formula & space group & system & functional & result & expt. \\
\hline
Sn2Si3C4Ge & R3m & +1% biaxial strain in the (0001) plane & MACE-MPA-0 (machine-learned potential) & energy difference ΔE with respect to the unstrained lattice 2.001 meV atom⁻¹; direction-averaged in-plane stress σ$_{ip}$ (positive for tension) 2.143 GPa & - \\
TiW$_3$ & #40 & - & DFT-PBE & electronic density of states near the Fermi level (within about 0.2 eV) 0.909 states/eV per atom & - \\
hexagonal WSi$_2$ & - & - & SevenNet-l3i5 (machine-learned potential) & min. optical phonon freq. at Γ (imag. as negative) 86.95 cm⁻¹ & - \\
zinc-blende InP & #216 & +2% (001) biaxial strain & PBE+D3(BJ) & atomic volume 26 Å3/atom & unstrained InP (F-43m): volume 25.03 Å³/atom (diffraction) \\